crystal & symmetry & system & theory & remark & result & observed \\
\hline
CaSi₂Tl₂ & P4mm & - & revPBE+D3(BJ) & - & cell volume per atom 28.6 Å³/atom & - \\
C₄GeSi₄Sn & P3m1 & (0001) plane strained biaxially by +0.75% & GFN1-xTB (tight binding) & - & cell volume per atom 13.7 Å³/atom & - \\
Ge₂S₅SbSc & - & nanosheet, biaxially strained in plane by +1.5% & PBEsol+SOC & doubtful & electron affinity (EA) 5.80 eV & - \\
1T-HfSe₂ & P3̄m1 & - & PBE+D3(BJ) & - & formation energy -1.34 eV per atom & - \\
VMoCo2Si2 & P-4m2 & at 1.5 GPa & DFT (PBE) & - & relative volume change -0.728 % & - \\
fluorite-type H₂La & - & - & DFT (PBE) & - & bulk elastic modulus 62 GPa & bulk modulus 66.7 GPa (at room temperature, by high-pressure x-ray diffraction) \\
CdO₆Sc₂Sn & P6̄m2 & P = 9 GPa & r²SCAN+D3(BJ)-ATM & - & cell volume per atom 12.3 Å³/atom & - \\
HfS₂Se₂Zr & - & nanosheet, biaxially strained in plane by +1% & HSE03 & - & electron affinity (EA) 4.99 eV & - \\
ordered Hf₀.₅Zr₀.₅O₂ & P4̄m2 & - & DFT (PBEsol) & - & calculated band gap Eg 4.19 eV & - \\
AlNbO₄ & I4̄m2 & - & DFT (PBEsol) & doubtful & CBM effective mass 0.53 m0 & - \\
As₂O₇W & P2₁/c & (010) plane strained biaxially by +1.6% & DFT-LDA & - & distance from As to its farthest first-shell neighbor 2.351 Å; perpendicular strain ε⊥ along the (010) normal -1.684 % & - \\
CHfO₄ & Pmmm & P = 5 GPa & DFT (PBEsol) & doubtful & near-Fermi-level density of states (DOS, window half-width ≈ 0.4 eV) 0.234 states/eV per atom & - \\
ordered GaP₀.₆Sb₀.₄ & R3m & - & PET-OMat-S (machine-learned potential) & - & frequency of the lowest Γ-point optical mode (negative values denote imaginary frequencies) 35.21 cm^-1 & - \\
CHfNTa & R3m & - & DFT (PBE) & - & near-Fermi-level density of states (DOS, window half-width ≈ 0.2 eV) 0.301 states/eV per atom; average vF 7.528 10⁵ m/s & - \\
B₆La & Pm3̄m & (111) plane strained biaxially by -3% & PET-MAD-S 1.6 (machine-learned potential) & - & strain energy 14.46 meV atom⁻¹; average in-plane stress (tensile positive) -7.692 GPa & - \\
AgInS & Cmme & - & DFT (PBE) & - & cell volume per atom 32.0 Å³/atom & - \\
AgAlO2 & P63/mmc & - & DFT (PBE) & without LO-TO splitting & highest optical phonon frequency at Γ 757 cm^-1 & AgAlO2 (3-layer polytype, R-3m): highest zone-centre phonon 711 cm⁻¹ (powder, Raman) \\
N₂NbZr & P4/mmm & (001) plane strained biaxially by -0.5% & DFT (PBE) & - & near-Fermi-level density of states (DOS, window half-width ≈ 0.2 eV) 0.447 states/eV per atom; strain energy 1.190 meV atom⁻¹; average in-plane stress (tensile positive) -3.270 GPa & - \\
S₃SeTiZr & P3m1 & uniaxial strain ε = +2% along [112̄0] & r²SCAN+D3(BJ) & - & strain energy 3.153 meV atom⁻¹; stress along the uniaxial loading direction (positive for tension) 2.451 GPa & - \\
Li2NbBiO6 & R-3 & +3% uniaxial strain along [0001] & DFT (PBEsol) & - & lattice parameter along the a axis 5.163 Å; length of lattice vector c 14.74 Å; density 6.027 g/cm^3; mean nearest-neighbour distance 1.981 Å; distance from lithium to the closest atom in its first coordination shell 1.963 Å; distance from Li to its farthest first-shell neighbor 1.963 Å & - \\
In8P5As3 & Pm & +1.6% uniaxial strain along [100] & DFT (PBE) & - & lattice parameter along the a axis 7.105 Å; unit-cell edge length b 8.498 Å; length of lattice vector c 7.368 Å; density 4.846 g/cm^3; mean nearest-neighbour distance 2.600 Å; distance from arsenic to the closest atom in its first coordination shell 2.654 Å & - \\
NbSe₄W & P3̄m1 & (0001) plane strained biaxially by -1.6% & r²SCAN+D3(BJ) & - & lattice parameter along the a axis 3.321 Å; length of lattice vector c 26.02 Å; density 7.917 g/cm^3; mean nearest-neighbour distance 2.551 Å; distance from niobium to the closest atom in its first coordination shell 2.568 Å; distance from Nb to its farthest first-shell neighbor 2.569 Å & - \\
C₆HfNbTi₄ & P3m1 & - & PET-MAD-S 1.6 (machine-learned potential) & - & frequency of the lowest Γ-point optical mode (negative values denote imaginary frequencies) 99.53 cm^-1 & - \\
Al₃EuGa & I4̄m2 & (001) plane strained biaxially by +2% & SevenNet-l3i5 (machine-learned potential) & - & strain energy 3.496 meV atom⁻¹; average in-plane stress (tensile positive) 1.267 GPa & - \\
Fe6GaSn & P-6m2 & spins alternating (0001) planes & SCAN & - & near-Fermi-level density of states (DOS, window half-width ≈ 0.2 eV) 0.845 states/eV per atom; spin polarisation in the vicinity of the Fermi level -7.53 %; largest single-site spin moment (m_max) 2.528 μB & - \\
Al₂Ga₂N₃Sb & P3m1 & - & PET-OMat-S (machine-learned potential) & - & frequency of the lowest Γ-point optical mode (negative values denote imaginary frequencies) 43.35 cm^-1 & - \\
ordered Sn₀.₅Ge₀.₅O₂ & P2/c & (001) plane strained biaxially by -2% & DFT (PBE) & - & cell volume per atom 10.6 Å³/atom & - \\
VHf2NbO8 & Cmm2 & - & r2SCAN meta-GGA & - & lattice parameter along the a axis 6.690 Å; unit-cell edge length b 6.728 Å; length of lattice vector c 6.269 Å; density 7.401 g/cm^3; mean nearest-neighbour distance 2.007 Å & - \\
ordered Sc₀.₅Ga₀.₅N & P4/mmm & (001) plane strained biaxially by +4.5% & r2SCAN meta-GGA & - & strain energy 42.48 meV atom⁻¹; average in-plane stress (tensile positive) 13.09 GPa & - \\
Sn2GeSiO6 & R3 & - & DFT (PBEsol) & - & cell volume per atom 14.2 Å³/atom & - \\
GaIn₂P₄Y & Pmm2 & - & r2SCAN meta-GGA & doubtful: it includes the strain energy of another functional's geometry & formation energy -0.41 eV per atom & - \\
Mg2PrCu9 & P63/mmc & - & r²SCAN+D3(BJ) & doubtful & near-Fermi-level density of states (DOS, window half-width ≈ 0.4 eV) 0.716 states/eV per atom; spin polarisation in the vicinity of the Fermi level -8.70 % & - \\